DFT results

GaCr3Te6 [No. 156] by r2SCAN+rVV10 => ΔE_f -0.42 eV atom⁻¹
ordered SrZr0.2Ti0.8O3 [No. 65] by HSE06 => calculated E_g (with SOC) 3.46 eV [lab value: SrZr0.2Ti0.8O3 (alloy, Pm-3m): band gap = 3.19 eV (nanostructure, UV-visible absorption onset)]
BiPdTe [No. 31] by r2SCAN+rVV10 => imaginary part of the interband dielectric function at 0.5 eV 35, imaginary part of the interband dielectric function at 0.75 eV 31, imaginary part of the interband dielectric function at 1 eV 23, imaginary part of the interband dielectric function at 1.25 eV 27, imaginary part of the interband dielectric function at 1.5 eV 27, imaginary part of the interband dielectric function at 2 eV 25
Ba2GeBr6 [No. 14] by r2SCAN+rVV10 shifted to the HSE06 gap => n(589 nm) at 6° from the a axis 2.09, refractive index at 589 nm nearly normal to the ab plane 2.12, refractive index along the b axis at 589 nm 2.13